* Al$_4$As$_3$Sb (Pmm2): PET-OMat-S (machine-learned potential) Voigt–Reuss–Hill shear modulus 36.50 GPa, modulus of elasticity (Hill average) 91.54 GPa, polycrystalline Poisson's ratio ν (Hill average) 0.254, Vickers hardness (empirical model) 5.512 GPa, polycrystalline P-wave velocity 5.426 km s⁻¹, polycrystalline shear wave velocity 3.116 km s⁻¹
* CaB6 (Pm-3m): r2SCAN volume 10.1 Å³/atom; vs measured: volume 10.17 Å³/atom (diffraction)
* indium aluminum nitride (InAlN$_2$) (P3m1), +1% uniaxial strain along [0001]: PBE+SOC theoretical min. direct gap 0.790 eV; vs measured: Al0.5In0.5N (alloy, wurtzite, P63mc): optical gap 2.56 eV (film, sputtered on sapphire, degenerate n-type 10^20-10^21 cm-3, Burstein-Moss shifted)
* C$_6$HfSi$_5$ (P3m1): PBE theoretical min. direct gap 1.284 eV
* TiNbAl$_6$ intermetallic (C2/m): RPBE (remark: doubtful: it includes the strain energy of another functional's geometry) ΔH$_f$ -0.40 eV/atom
* AgCsH$_4$O$_5$S (Cm): MACE-MPA-0 (machine-learned potential) lowest Γ-point phonon frequency excluding acoustic modes (imaginary reported as negative) -100.6 cm-1
* In3AlO6 (R3): LDA (remark: without LO-TO splitting) highest Γ-point phonon frequency 646 cm-1
* Ga2SeS, sheet, -1% biaxial strain in its plane: revPBE (remark: doubtful) conduction band minimum below the vacuum level 3.71 eV
* mercury arsenide (Hg$_3$As$_2$) (Pn-3m): PBE cell parameter a 6.580 Å, density 8.762 g/cm^3, mean distance to the closest neighbouring atom 2.849 Å
* shandite Co$_3$InS$_2$Sn, +1.5% biaxial strain in the (11-20) plane: HSE06 theoretical band gap 0.95 eV
* MoReS$_2$Te$_2$ (P-6m2): PBE (remark: doubtful: it includes the strain energy of another functional's geometry) ΔH$_f$ -0.22 eV/atom
* LuSi2TaO8 (I-4m2): MACE-MPA-0 (machine-learned potential) Voigt–Reuss–Hill shear modulus 98.60 GPa, modulus of elasticity (Hill average) 255.4 GPa, c$_{11}$ 388.6 GPa, c$_{12}$ 70.57 GPa, c$_{13}$ 129.0 GPa, c$_{33}$ 453.6 GPa
* Ga$_2$GeTe$_4$, two-dimensional structure: PBEsol (remark: doubtful) workfunction 4.89 eV
* ruthenium nickel silicide (RuNiSi$_2$) (P2$_1$), -2% uniaxial strain along [010]: MACE-MPA-0 (machine-learned potential) strain energy 3.388 meV atom⁻¹, σ$_{uniaxial}$ (tensile > 0) -4.529 GPa
* manganese mercury telluride (Mn$_2$HgTe$_3$) (I-4m2): PBEsol (remark: not the ground state) ΔH$_f$ 0.04 eV/atom
* C$_2$N$_3$Ti$_5$ (R-3m), -3% biaxial strain in the (0001) plane, other dimensions held: LDA DOS within ~0.2 eV of E$_F$ 0.291 states/eV per atom, strain energy 42.38 meV atom⁻¹, mean in-plane stress (negative in compression) -26.05 GPa